Computed values

Ag3Pd3Sn2 intermetallic (P-6m2) was studied in DFT-PBEsol, where its average volume per atom equals 16.8 Å³ per atom.

ordered LuSc0.5In0.5N2 (I-4m2) was studied in PET-MAD-S 1.6+D3(BJ) (machine-learned potential), where its bulk elastic modulus equals 182 GPa.

Within DFT-PBEsol, ordered Ti0.5Zr0.5O2 (Cmmm) (constrained to the HfZrO4 lattice) is found to have a hole conductivity effective mass (directional harmonic mean) of 2.135 m₀.

Within LAK, SrHF (strontium hydride fluoride) (F-43m) is found to have a calculated band gap Eg of 4.88 eV.

Within DFT-PBEsol, ordered In0.5Al0.5P (P3m1) (under uniaxial strain of +1% in the [1-100] direction) is found to have a hole conductivity effective mass (directional harmonic mean) of 0.269 m₀, a strain energy Es of 0.669 meV per atom and a σ (uniaxial, tension positive) of 1.023 GPa.

Within DFT-r2SCAN, the barium titanium tin oxide Ba3Ti2SnO9 (Pmm2) (remark: doubtful) is found to have a hole conductivity effective mass (directional harmonic mean) of 1.218 m₀.

Al2PAs (P-4m2) (on the lattice of Ga2PAs) was studied in DFT-r2SCAN, where its hole conductivity effective mass (directional harmonic mean) equals 0.321 m₀.

KFeF3 (potassium iron(II) fluoride) (P4/mmm) was studied in DFT-r2SCAN, where its ρ equals 3.688 g/cc, its mean NN distance equals 2.211 Å, its length of lattice vector a equals 4.074 Å and its average of the 6 shortest interatomic distances from the Fe site equals 2.045 Å.

the magnesium zinc oxide MgZn5O6 (P3m1) (under uniaxial strain of -2% in the [1-100] direction) was studied in HSE06@PBE, where its calculated direct band gap equals 2.772 eV.

A sheet of WSSe (+3% uniaxial strain in its plane, at right angles to a shortest lattice vector, other dimensions held) was studied in DFT-PBEsol, where its softest optical mode frequency at q = 0 (negative if unstable) equals 107.4 cm^-1.

InAl2 intermetallic (I4/mmm) (pressure: 4 GPa) was studied in PET-OMat-S (machine-learned potential), where its softest optical mode frequency at q = 0 (negative if unstable) equals 44.24 cm^-1.

GeSi4C5 (P3m1) was studied in PET-OMat-S (machine-learned potential), where its enthalpy of formation equals -0.13 eV atom⁻¹.

In experiments on unstrained Sb2SeTe2 (R-3m), the band gap is 0.34 eV (296 K, optical transmission). Within r²SCAN+D3(BJ), tetradymite-type Sb2SeTe2 (R-3m) (-1.6% biaxial strain in the (0001) plane) is found to have a calculated band gap Eg of 0.28 eV.

Pb7S4Se3 (R-3m) was studied in SevenNet-0 (machine-learned potential) (remark: without LO-TO splitting), where its highest Γ-point phonon frequency equals 219 cm^-1.

Within SevenNet-l3i5 (machine-learned potential), GdGa3O6 (R3) is found to have an average volume per atom of 11.2 Å³ per atom.

Within SevenNet-l3i5 (machine-learned potential), Ni3Pd3GeSi2 (P-6) (remark: without LO-TO splitting) is found to have a highest Γ-point phonon frequency of 350 cm^-1.